First-principles data

lithium tetrahydroberyllate (Li₂BeH₄) (space group R-3), compare: structure by LDA -> volume in LDA 12.25 Å³ per atom, formation energy in LDA -0.348 eV per atom; vs expt.: Li2BeH4 (P21/c): volume 8.76 Å³/atom (293 K, diffraction)
lead molybdenum sulfide Chevrel phase, compare: mixture by LDA -> volume in LDA 17.75 Å³ per atom, formation energy in LDA -0.797 eV per atom, largest moment on an atom in LDA 0.00 μB; vs expt.: volume 18.63 Å³/atom (diffraction)